crystal; space group; measured; theory; result
LiPd2Ga3; P-3m1; -; a learned potential, at 300 K with vibrations, on a structure that the potential relaxed and DFT didn't; volume at 300 K with vibrations by a learned potential 14.47 Å³ per atom
Ba2Sr2Tl; I4/mmm; -; DFT (PBEsol); volume 48 Å³/atom
V2MoP; P42/mmc; -; PBEsol, quasi-harmonic to first order; "mean linear thermal expansion at 300 K by PBEsol 7.3 10⁻⁶/K; mean linear thermal expansion from 300 to 1000 K by PBEsol 8.0 10⁻⁶/K; mean Grüneisen parameter at 300 K by PBEsol 1.81; thermal pressure coefficient at 300 K by PBEsol 5.28 MPa/K"
Ba2Pd3Ge5; Ibam; -; PBEsol, Reuss's bound at 300 K; Reuss bulk modulus at 300 K by PBEsol 75 GPa
β-NaFeO2-type MgSiN2; -; -; r2SCAN meta-GGA; magnetic moment 0.0 μB/atom
RaOs4Sb12; Im-3; -; r2SCAN meta-GGA; formation energy -0.2 eV/atom
Ba2NCl; R-3m; -; r²SCAN+rVV10; "density 4.93 g/cm³; energy above competing phases -54 meV/atom; cohesive energy 4.30 eV/atom"
Sc2PtAu; P4/mmm; -; r2SCAN meta-GGA; "density 10.80 g/cm³; energy above competing phases 9 meV/atom; cohesive energy 5.37 eV/atom; states at Fermi level 0.60 per eV per atom"
ordered GaPSe0.75S3.25; P1; -; DD-RSH-CAM with spin-orbit coupling; computed excess of the least direct gap over the band gap by DD-RSH-CAM 0.00 eV
LaNi4Ge; P-6m2; -; r2SCAN meta-GGA; "density 8.38 g/cm³; energy above competing phases 36 meV/atom; cohesive energy 4.79 eV/atom; states at Fermi level 0.47 per eV per atom"
ThBeSi; P63/mmc; -; phonons alone in PBEsol, at 300 K; mean free path of electrons at 300 K 30.6 nm
NaAlSiO4; Pca21; -; r²SCAN+rVV10; magnetic moment 0.0 μB/atom
lithium niobate-type ZnGeO3; -; -; r2SCAN meta-GGA; "density 6.52 g/cm³; energy above competing phases 81 meV/atom; cohesive energy 4.47 eV/atom"
RhTa2Se5; Cmcm; -; PBE, from the Fermi surface; mean plasma frequency 1.08 eV
rhombohedral CsGeBr3; -; -; r2SCAN meta-GGA; "density 4.03 g/cm³; energy above competing phases -30 meV/atom; cohesive energy 2.95 eV/atom"
B2 YbAu; -; volume = 23.02 Å³/atom (diffraction); r²SCAN+rVV10; volume 22 Å³/atom